DFT results

| crystal | space group | case | method | remark | result | experiment |
|---|---|---|---|---|---|---|
| LiZr$_2$(AsO$_4$)$_3$ | R$\bar{3}$c, No. 167 | - | HSE | - | calculated band gap E$_g$ 5.87 eV | - |
| Sr$_2$LaAu$_3$ | Cmmm, No. 65 | (010) face | RPBE | - | RPBE E$_{ads}$(NH$_3$, molecular) -0.46 eV | - |
| δ-Ni$_2$Al$_3$ | - | - | r²SCAN | - | theoretical density 4.87 g/cm³; decomposition energy (negative if stable) -25 meV atom⁻¹; cohesive energy E$_c$ 4.66 eV per atom; electronic DOS g(E$_F$) 0.23 per eV per atom | density 4.76 g/cm³ (hexagonal) |
| Dy$_3$GaO$_6$ | Cmc2$_1$, No. 36 | - | HSE | - | heat of formation -3.30 eV per atom | - |
| chalcopyrite cadmium germanium diphosphide | - | - | r²SCAN | - | clamped-ion permittivity ε$_∞$ computed with the r2SCAN functional 10.80 | electronic permittivity 9.85 (chalcopyrite) |
| Na$_3$InBi$_2$ | P2$_1$/c, No. 14 | - | r2SCAN+rVV10 | - | cell volume per atom 29.7 Å³ per atom | volume 30.25 Å³/atom (diffraction) |
| Nb$_5$GaSb$_2$ | I4/mcm, No. 140 | - | r²SCAN | −2.63 eV and −2.19 eV on other faces | F adsorption energy (r2SCAN) -2.286 eV | - |
| AuScO2 | P63/mmc | - | r2SCAN+U+rVV10 | - | theoretical density 8.33 g/cm³ | - |